First-principles data

compound, symmetry, system, functional, remark, calculated least direct gap [eV], lab value
CsBi3Se5, Pnma, r2SCAN+rVV10 optimized structure, HSE06, -, 1.62, -
ErFeO3 (erbium orthoferrite), Pnma, -, B3LYP, 4f levels left out, 3.55, ErFeO3 (Pnma): band gap = 2.1 eV (nanostructure)
CdSc2S4, Fd-3m, structure from r2SCAN relaxation, QSGW with the vertex, -, 2.55, band gap = 2.3 eV (spinel)
Li2In2SiS6, Cc, on the r2SCAN structure, DD-r2SCANH with spin-orbit coupling, -, 3.99, band gap = 3.61 eV
Pb3Bi(PO4)3, Cc, on the r2SCAN structure, mBJ, -, 5.15, -
BaLa2In2Se7, Pbam, on the r2SCAN+rVV10 structure, HISS, -, 1.86, -
In6S7 (hexaindium heptasulfide), P21/m, structure from r2SCAN relaxation, r2SCAN0, -, 1.57, "band gap = 0.64 eV (single crystal, electrical conductivity and Hall coefficient against temperature)"
chalcopyrite silver aluminum selenide, -, -, HSE06+D3, -, 2.44, band gap = 2.55 eV (chalcopyrite)
α-MoO3, Pnma, on the r2SCAN+rVV10 structure, QSGW, -, 5.58, "MoO3 (orthorhombic alpha-MoO3, Pnma): smallest direct gap = 3.2 eV (nanostructure, diffuse reflectance spectroscopy)"
columbite cobalt niobate, -, -, PBE0, -, 4.60, -
PbFeO(BO3), Pnma, -, r2SCAN+rVV10, -, 1.56, -
Bi12TiO20, I23, -, HSE06+D3, -, 3.95, -
Li2PbGeS4, I-42m, structure from r2SCAN relaxation, HSE06, -, 3.09, -
cubic GaMo4S8, -, -, HSE06, -, 1.08, -
half-Heusler HfPtSn, -, -, r2SCANh, -, 2.66, -
Cs5P5Se12, P-4, r2SCAN+rVV10 optimized structure, CAM-B3LYP, -, 5.00, optical gap = 2.17 eV (approximate absorption edge)